When Zr₃Se₄ [Cmmm] is calculated with DFT (r2SCAN), the shear modulus is 42 GPa and the Young's modulus is 108 GPa. When SrMg₂P₂ [P3̄m1] is calculated with diffusion Monte Carlo on cohesion (with LDA's fixed nodes, against r²SCAN), the correction by diffusion Monte Carlo to the cohesive energy is -0.13 eV per atom. When Lu6Ni2Sn [Immm] is calculated with DFT (PBEsol), the formation energy is -0.43 eV/atom. We ran r²SCAN+U on BaMgFe₄O₇ [Cc] and found that its density is 4.92 g/cm³ and its energy above competing phases is 63 meV/atom. When ScZr [P6̄m2] is calculated with DFT (r2SCAN), the largest atomic moment is 0.14 μB, the magnetisation is 0.07 T, the size of the spin polarisation at Fermi level is 3 % and the lead of parallel spins over the best other order is 4 meV per magnetic atom. We ran DFT (r2SCAN) on BaSr₂O₃ [P3̄m1] and found that its density is 5.37 g/cm³ and its energy above competing phases is 25 meV/atom. When the (102) surface of MgHgCd₂Se₄ [I4̄2m] is calculated with r²SCAN+rVV10, the surface energy is 0.47 J/m2. When monoclinic ferric niobate [P2/c] is calculated with DFT (r2SCAN), the calculated band gap is 1.75 eV. Measurements on it find an optical gap of 2.04 eV (monoclinic, powder, diffuse reflectance). When Ba₂GeTe₂Se₂ [P2₁/m] is calculated with hybrid DFT (HSE06), the calculated band gap is 1.55 eV. We ran DFT (r2SCAN) on La₂NiGa [Amm2] (non-spin-polarized) and found that its density is 6.73 g/cm³, its cohesive energy is 4.28 eV/atom and its states at Fermi level is 0.995 per eV per atom. When ZnNi₂O₄ [I4₁/a] is calculated with r²SCAN+DMFT at 600 K, the magnetic ions' share of the states at the poorer edge of that gap is 56 %. When Gd₃Ni₆Ga₂ [Im3̄m] is calculated with r²SCAN+DMFT at 600 K with a fixed double counting, paramagnetic, the paramagnet's gap by DMFT is 0.0 eV, the mass enhancement by DMFT is 1.14, the electronic heat capacity coefficient γ by DMFT, per formula unit is 27.5 mJ/(mol K²), the largest instantaneous local moment along one axis by DMFT is 1.00 μB and the paramagnet's largest lasting local moment along one axis by DMFT is 0.04 μB. When ScHf₂N₃ [P3̄m1] is calculated with DFT (r2SCAN), the bulk modulus is 256 GPa. We ran DFT (r2SCAN) on MAX-phase Ti₂AlN and found that its shear modulus is 130 GPa and its Young's modulus is 310 GPa. When it is measured, the shear modulus is 112 GPa (ultrasonic pulse echo) and the Young's modulus is 277 GPa (211 MAX phase). When LaCu₄Al [Cmmm] is calculated with DFT (r2SCAN), the bulk modulus is 104 GPa. We ran hybrid DFT (HSE06) on CaMg₂As₂ [P3̄m1] and found that its calculated band gap is 1.90 eV. We ran DFT (r2SCAN) on Na3Ca3AlAs4 [P63mc] and found that its volume is 25.0 Å³/atom. Experimentally, it has a volume of 25.07 Å³/atom (diffraction). When GdTiO₃ [Pnma] is calculated with PBEsol+DMFT at 600 K, paramagnetic, the largest instantaneous local moment along one axis by DMFT is 1.32 μB, the paramagnet's largest lasting local moment along one axis by DMFT is 0.90 μB and the gap of the paramagnet by DMFT is 0.55 eV. We ran DFT (r2SCAN) on the (001) surface of Ag₂MgSiSe₃S [Cm] (remark: may be polar) and found that its surface energy is 1.02 J/m2. We ran r²SCAN+rVV10 on the (211) surface of zinc-blende cadmium(II) selenide [F4̄3m] and found that its surface energy is 0.61 J/m2. When BaPd₃P₂ [C2/m] is calculated with HSE06 with spin-orbit coupling, the calculated band gap is 0.00 eV. When La₁₆Al₁₃ [P6̄2m] is calculated with DFT (r2SCAN) (remark: the magnetic order is undecided), the magnetic moment is 0.01 μB/atom. We ran DFT (r2SCAN) on the (331) surface of MnCu₂Ag [Fm3̄m] and found that its work function is 4.32 eV. We ran DFT (r2SCAN) on Y₆Co₂Ga [Immm] and found that its density is 5.35 g/cm³, its energy above competing phases is 19 meV/atom, its cohesive energy is 4.33 eV/atom and its states at Fermi level is 0.65 per eV per atom.